compound; symmetry; case; method; remark; result; experimental value
NaCaPt2Ge; Cc; -; r2SCAN meta-GGA; -; E_form -0.8 eV per atom; -
DyCu5Ga7; Imm2; -; r2SCAN meta-GGA; -; mean atomic volume 15 A^3/atom; -
holmium palladium silver arsenide (Ho₄Pd₃AgAs₄); No. 6; (210) face; r2SCAN meta-GGA; -; specific surface energy 0.9 J/m²; -
barium calcium tin oxide (Ba₈CaSn₇O₁₆); No. 1; -; r2SCANh; -; net magnetic moment μ 0.0 μ_B/atom; -
Ruddlesden–Popper Ba₃Zr₂O₇; -; neutral Zr vacancy (VZr); r2SCAN meta-GGA; -; vacancy-induced change in total magnetic moment 0.00 Bohr magnetons; -
zirconium titanium boride (ZrTiB₄); No. 191; -; r2SCAN+rVV10; -; "shear modulus 254 GPa; Young's modulus 571 GPa"; -
TbB12; Fm-3m; -; r2SCAN meta-GGA; 4f moments left out; net magnetic moment μ 0.0 μ_B/atom; -
Ag2 Ge1 Hg1 Se4; No. 31; -; the study of doping limits (r2SCAN+rVV10, against HSE06's band edges); -; n-type doping limit below the conduction band minimum -0.068 eV; -
(310)-oriented luzonite Ga₃AlAs₄ surface; -; -; r2SCAN+rVV10; -; specific surface energy 1.1 J/m²; -
magnesium manganese indium fluoride (Mg₈MnIn₇F₄₀); No. 5; -; r2SCAN meta-GGA; the magnetic order is undecided; "maximum atomic magnetic moment μ_max 3.21 Bohr magnetons; J_s 0.06 T; lowest energy among non-FM spin configurations, referenced to FM 0.0 meV per magnetic atom"; -
olivine-type CaMnSiO₄; -; -; HSE06 hybrid DFT; -; "computed smallest direct band-gap energy E_g,dir 4.24 eV; ρ_calc 3.46 g/cm^3; formation energy with respect to competing phases -20 meV/atom"; density = 3.48 g/cm³ (glaucochroite)
Bi3Te4; R-3m; -; r2SCAN+D4; -; "ρ_calc 7.75 g/cm^3; formation energy with respect to competing phases 70 meV/atom; density of states at the Fermi energy 0.47 per eV per atom"; -
Dy5Ru2Te2; Cmce; (100) surface; r2SCAN meta-GGA; -; "energy of hydrogen adsorption with the regularized-restored SCAN (r²SCAN) functional -0.734 eV; ΔE_ads(CO) at the r²SCAN level -1.69 eV; ΔE(H*) − ΔE(CO*) computed with r2SCAN 0.96 eV"; -
orthorhombic yttrium manganite; -; -; r2SCAN+U; -; mean atomic volume 11 A^3/atom; YMnO3 (P63cm): volume = 12.52 Å³/atom (200 K, diffraction)
copper magnesium tin telluride (Cu₂MgSnTe₄); No. 121; -; HSE06+D3; -; computed band gap 1.1 eV; -
calcium mercury oxide (CaHgO₂); No. 166; -; r2SCAN+rVV10; -; E_form -1.8 eV per atom; -
Ca1 F1 P1 Ru1; No. 129; -; r2SCAN meta-GGA; -; mean atomic volume 16 A^3/atom; -
cadmium iron oxide (CdFeO₃); No. 62; (011) face; r2SCAN meta-GGA; -; specific surface energy 1.0 J/m²; -
orthorhombic cesium antimony chloride; -; -; r2SCAN+rVV10; -; "donor level depth E_C − E_D (hydrogenic model) 101.88 meV; a_B* of a hydrogen-like donor 6.6 angstrom; static permittivity ε_s in the screened Coulomb potential of a point charge 12.1"; -
Au1 Cs1 Ge1 Se3; No. 12; -; HSEsol; -; "computed smallest direct band-gap energy E_g,dir 1.94 eV; computed E_g^SOC 1.89 eV; ρ_calc 5.48 g/cm^3; formation energy with respect to competing phases -23 meV/atom"; -
petedunnite (CaZnSi₂O₆); -; -; HSE06 with spin-orbit coupling where it matters, at 300 K; -; m*_DOS,e (HSE06) 0.42 m_0; -
strontium aluminum nitride (Sr₃Al₂N₄); No. 52; -; HSE06 hybrid DFT; -; "computed smallest direct band-gap energy E_g,dir 3.12 eV; computed E_g^SOC 3.05 eV"; -
La2GaP; Cmcm; -; r2SCAN meta-GGA; -; net magnetic moment μ 0.0 μ_B/atom; -
As7 Cu1 In24 Te24; No. 1; -; r2SCAN+rVV10; -; net magnetic moment μ 0.0 μ_B/atom; -